Q: What does r2SCAN+U fit to orders, Monte Carlo give for rhombohedral Ca4VO5 in R-3m (transition: Néel)?
A: The Néel temperature by the fit to orders is 191 K.

Task: estimate the r2SCAN+U fit to orders, Monte Carlo result for KSrTiOsO6 in Fddd (transition: Néel).
Answer: Néel temperature by the fit to orders 188 K

Task: estimate the r2SCAN+U fit to orders, Monte Carlo result for Rb2FeO3 in Cmcm (transition: Néel).
Answer: Néel temperature by the fit to orders 50 K

Task: estimate the r2SCAN fit to orders, Monte Carlo result for tetragonal TcClF3 in P-4n2 (transition: Néel).
Answer: Néel temperature by the fit to orders 103 K

Q: What does r2SCAN fit to orders, Monte Carlo give for tetragonal CuFeS2 in I-42d (transition: Néel)?
A: The Néel temperature by the fit to orders is 866 K.
Experimentally, it has a Néel temperature of 550 °C (chalcopyrite).

Q: What does r2SCAN+U fit to orders, Monte Carlo give for orthorhombic CsFe2F7 in Pmc21 (transition: Néel)?
A: The Néel temperature by the fit to orders is 270 K.

Q: What does r2SCAN+U fit to orders, Monte Carlo give for LiMnO2 in I41/a (transition: Néel)?
A: The Néel temperature by the fit to orders is 85 K.
Experiment gives LiMnO2 (Pmmn) a Néel temperature of 261.5 K (by neutron diffraction, on a powder).

Q: What does r2SCAN fit to orders, Monte Carlo give for monoclinic Li2Mn3B2O7 in Cc (transition: Néel)?
A: The Néel temperature by the fit to orders is 399 K.